Computed values

| Formula | Symmetry | Case | Functional | Remark | Result | experiment |
|---|---|---|---|---|---|---|
| RbBrF6 | R-3m | -1.5% biaxial strain in the (10-10) plane | HSE06 | - | computed min. direct gap 5.369 eV; elastic strain energy 0.598 meV per atom; mean in-plane stress σ_∥ (positive = tensile) -0.368 GPa | - |
| InGaP2 | P-4m2, tetragonal | 2 + 2 superlattice | PBEsol | - | average lattice thermal conductivity at 300 K 33.12 W/m-K; basal-plane (⊥ c) lattice thermal conductivity at T = 300 K 36.54 W/m-K; phonon thermal conductivity along the c-axis at 300 K 26.28 W/m-K; directionally averaged lattice thermal conductivity at 300 K without isotope scattering 34.02 W/m-K | - |
| Al5Sb3As2 | Cm, monoclinic | - | PBEsol | - | volume 26.5 Å3/atom | - |
| BaSrHf3S8 | Cm | - | PBEsol | doubtful | m_h* (harmonic average over directions) 1.638 m₀ | - |
| gamma-titanium monoaluminide | P4/mmm, tetragonal | -1% uniaxial strain along [001] | PET-MAD-S 1.6 (machine-learned potential) | without LO-TO splitting | highest-frequency Γ mode without LO–TO splitting 338 1/cm | - |
| B2NP | Pmn21, orthorhombic | -0.75% uniaxial strain along [010] | PET-OMat-S (machine-learned potential) | - | volume 8.6 Å3/atom | - |
| In2Ga3As4Sb | R3m | +1% biaxial strain in the (0001) plane | SG4 | - | volume 26.3 Å3/atom | - |
| Rb7LiO4 | P-43m, cubic | - | MACE-MPA-0 (machine-learned potential) | - | maximum phonon frequency at Γ (simulation cell) 279.0 1/cm | - |
| trirutile zinc tantalate | - | - | r2SCAN | doubtful | electron effective mass m* 1.45 m₀ | - |
| NbIrSn | F-43m | - | DD-r2SCANH | - | computed min. direct gap 1.599 eV | - |
| Au5GaSb | P4/mmm, tetragonal | - | MACE-MPA-0 (machine-learned potential) | - | bulk modulus B 101 GPa | - |
| YScO2S | P4mm | - | PBEsol | - | lowest ω_opt(Γ) (< 0 if imaginary) 146.4 1/cm; mean high-frequency relative permittivity 5.030; long-wavelength index of refraction (isotropic average) 2.243; birefringence (n_e − n_o) -0.026 | - |
| YScSbAsO8 | I-4m2, tetragonal | - | r2SCAN | - | computed E_gap 3.51 eV | - |
| AlScN2 | C2/m | +1.5% biaxial strain in the (100) plane | PBEsol | - | elastic strain energy 7.276 meV per atom; mean in-plane stress σ_∥ (positive = tensile) 7.685 GPa | - |
| EuPdZnAl2 | Fmm2 | - | SevenNet-l3i5 (machine-learned potential) | - | maximum phonon frequency at Γ (simulation cell) 280.6 1/cm | - |
| Cu3PS4 | Pmn21 | -1.6% biaxial strain in the (001) plane | PBEsol | - | volume 16.4 Å3/atom | unstrained Cu3PS4 (Pmn21): volume 17.52 Å³/atom (diffraction) |